Computed values

AlB2-type TiB$_{2}$ in P6/mmm, No. 191
functional: r²SCAN
density of states within about 0.2 eV of the Fermi level: 0.119 states/eV per atom

cristobalite-like BPO$_{4}$
functional: r²SCAN
remark: doubtful
shortest distance from P to its first shell of neighbours: 1.527 Å
longest distance from P to its first shell of neighbours: 1.527 Å

chalcopyrite AlAgTe$_{2}$
functional: GGA-PBEsol
volume: 29.9 Å³ per atom
experimental value: volume 29.31 Å³/atom (diffraction)

face-centered cubic Al
functional: GGA-PBE
remark: doubtful
shear modulus (Hill average): 28.08 GPa
Young's modulus (Hill average): 75.27 GPa
Poisson's ratio (Hill average): 0.340
longitudinal speed of sound in a polycrystal: 6.530 km/s
transverse speed of sound in a polycrystal: 3.212 km/s
elastic Debye temperature: 422.1 K
experimental value: shear modulus 26 GPa (bulk), Young's modulus 69 GPa (293 K), Poisson's ratio 0.33 (cast), longitudinal speed of sound 6.32 km/s (at 5 MHz), transverse speed of sound 3080 m/s (mean value), Debye temperature 420 K (approximate value)